Simulation summary

Crystal & Symmetry & Theory & Remark & Result & measured \\
\hline
FeV2O4 (iron vanadium oxide) & Fd-3m & vdW-DF-cx & - & elastic constant C33 236 GPa; elastic constant C44 50.5 GPa; elastic constant C66 50.5 GPa & - \\
orthorhombic SiP & Cmc21 & vdW-DF2 & - & lattice constant a 3.610 Å; lattice constant b 21.134 Å; lattice constant c 14.314 Å & a = 3.526, b = 20.563, c = 13.666 Å (single crystal, 293 K, single-crystal X-ray diffraction, on the paper's own axes) \\
Cs2ZnSn3Se8 & P212121 & LDA & - & volume 29.9 Å³/atom & volume 32.44 Å³/atom (293 K, diffraction) \\
Rb3Sb2Br9 & P-3m1 & HSE06 & - & volume 38.5 Å³/atom & volume 37.89 Å³/atom (diffraction) \\
γ-Ge3N4 & Fd-3m & r2SCANh & - & bulk modulus 261 GPa & bulk modulus 322 GPa (laser ultrasonics) \\
LaNiO2 & P4/mmm & RPBE & - & spin moment of Ni 0.74 μB & - \\
alpha-FeP4 & - & r2SCAN-L & - & formation energy -0.35 eV/atom & - \\
In6S7 (indium sulfide) & P21/m & PBEsol & - & formation energy -0.55 eV/atom & - \\
Li2O (lithium oxide) & Fm-3m & r2SCANh & - & volume 7.9 Å³/atom & volume 8.22 Å³/atom (diffraction) \\
NaYbS2 (sodium ytterbium sulfide) & R-3m & PBE0 & - & calculated band gap 3.02 eV & optical gap 2.7 eV (roughly, at an unstated temperature, by optical absorption) \\
Sc-Ni compound ScNi & Pm-3m & AM05 & - & formation energy -0.48 eV/atom & formation enthalpy -0.463 eV per atom (give or take 0.024, by direct synthesis calorimetry) \\
Mn3Sn & P63/mmc & SCAN & in the listed cell's axes, as a mean over any domains of the calculated Cmcm structure & elastic constant C11 93.9 GPa; elastic constant C12 -7.5 GPa; elastic constant C13 28.7 GPa; elastic constant C33 158 GPa; elastic constant C44 49.1 GPa; elastic constant C66 50.7 GPa & C13 18.1 GPa (hexagonal kagome, antiferromagnetic, single crystal, 300 K, resonant ultrasound spectroscopy), C33 165.3 GPa (hexagonal kagome, antiferromagnetic, single crystal, 300 K, resonant ultrasound spectroscopy), C44 52 GPa (hexagonal kagome, antiferromagnetic, single crystal, 300 K, resonant ultrasound spectroscopy), C66 50.8 GPa (hexagonal kagome, antiferromagnetic, single crystal, 300 K, resonant ultrasound spectroscopy) \\